DFT results

According to GGA-PBEsol, alpha-AlF3 [R-3c] (-3% biaxial strain in the (0001) plane) has a strain normal to the (0001) plane of 1.122 %.
At the DFT-LDA level, SiTiN2 [P4/nmm] shows a density of states within about 0.2 eV of the Fermi level of 0.376 states/eV per atom.
According to GGA-PBEsol, zinc blende Si0.5Ge0.5 (-0.5% biaxial strain in the (001) plane) has a volume of 21.1 Å³ per atom.
At the PET-OMat-S (machine-learned potential) level, LiBPbO4 [I-4] shows a volume of 12.2 Å³ per atom.
As measured, Pb (Fm-3m) has a volume of 30.33 Å³/atom (diffraction). At the MACE-MPA-0 (machine-learned potential) level, face-centered cubic Pb shows a volume of 31.3 Å³ per atom.
Measurements on LiNbO3 (R3c) at ambient pressure find a volume of 10.62 Å³/atom (293 K, diffraction). According to GGA-PBE, trigonal LiNbO3 (at 16 GPa) has a volume of 9.7 Å³ per atom.
According to WC, AgCuGa [P3m1] has a density of states within about 0.2 eV of the Fermi level of 0.303 states/eV per atom and a mean Fermi velocity of 9.788 10⁵ m/s.
At the GGA-PBEsol level, ordered Ta0.5Nb0.5Ru [P4/mmm] shows a density of states within about 0.2 eV of the Fermi level of 0.838 states/eV per atom, a mean Fermi velocity of 4.139 10⁵ m/s, a shear modulus (Hill average) of 88.17 GPa, a Young's modulus (Hill average) of 237.1 GPa, an elastic constant C11 of 426.6 GPa and an elastic constant C12 of 151.8 GPa.
In experiments on CuGaSe2 (I-42d), the highest zone-centre phonon is 273 cm⁻¹ (chalcopyrite, single crystal, E mode, Raman). According to GGA-PBEsol, chalcopyrite CuGaSe2 (remark: without LO-TO splitting) has a highest zone-center phonon frequency of 243 cm⁻¹.
At the r²SCAN level, ZrWN [P3m1] shows a volume of 13.9 Å³ per atom.
According to r²SCAN, WMoBSi [P3m1] has a density of states within about 0.2 eV of the Fermi level of 0.650 states/eV per atom, a mean Fermi velocity of 3.643 10⁵ m/s, a Drude plasma energy (mean over directions) of 4.835 eV, a Drude plasma energy (in the basal plane) of 4.524 eV, a Drude plasma energy (along c) of 5.403 eV and a resistivity times mean free path, ρλ (mean over directions) of 9.504 10⁻¹⁶ Ω m².
According to GGA-PBEsol, NaLaO2 [R-3m] has a calculated band gap of 3.94 eV.
According to GGA-PBEsol, Ti2VCN2 [I4/mmm] has a resistivity times mean free path, ρλ (in the basal plane) of 6.233 10⁻¹⁶ Ω m², a resistivity times mean free path, ρλ (along c) of 27.20 10⁻¹⁶ Ω m², a Poisson's ratio (Hill average) of 0.226, a longitudinal speed of sound in a polycrystal of 10.07 km/s, a transverse speed of sound in a polycrystal of 5.994 km/s and an elastic Debye temperature of 945.0 K.
According to DFT-LDA, KNaTe [P4/nmm] has an elastic constant C33 of 33.60 GPa, an elastic constant C44 of 9.93 GPa, a Poisson's ratio (Hill average) of 0.279, a longitudinal speed of sound in a polycrystal of 3.297 km/s, a transverse speed of sound in a polycrystal of 1.826 km/s and an elastic Debye temperature of 190.3 K.
According to PBEsol+D3, ordered Mg0.5Zn0.5O [P3m1] has a mean electron effective mass of 0.24 electron masses.
According to GGA-PBE, RbBiS2 [R-3m] (remark: doubtful) has a hole mass (harmonic mean over directions) of 0.920 m_e.